Pb2SnSe2Te [P3m1]
functional: DFT (r2SCAN)
remark: without LO-TO splitting
ω_max(Γ): 150 cm-1

MoAu6Zn [P4/mmm]
functional: DFT (r2SCAN)
remark: without LO-TO splitting
ω_max(Γ): 158 cm-1

MoN2F4 [P-1], at 1 GPa
functional: rVV10
remark: without LO-TO splitting
ω_max(Γ): 2323 cm-1

Sr2Zn4InGaGe2 [Amm2], lattice parameters set to Sr2Zn4AlGaGe2 values
functional: DFT (r2SCAN)
remark: without LO-TO splitting
ω_max(Γ): 244 cm-1

Ga3AlN2P2 [P3m1], on the lattice of Ga3AlN2As2
functional: DFT-PBEsol
remark: without LO-TO splitting
ω_max(Γ): 555 cm-1

NaCl-type cadmium sulfide
functional: hybrid DFT (HSE06)
remark: without LO-TO splitting
ω_max(Γ): 128 cm-1
experimental value: CdS (F-43m): highest zone-centre phonon 246 cm⁻¹ (film, 4.1 nm, 100 K, in situ resonant Raman)

SrTiPt [P4/nmm]
functional: DFT-PBEsol
remark: without LO-TO splitting
ω_max(Γ): 277 cm-1

MgGa2GeN4 [Pmm2]
functional: DFT (LDA)
remark: without LO-TO splitting
ω_max(Γ): 775 cm-1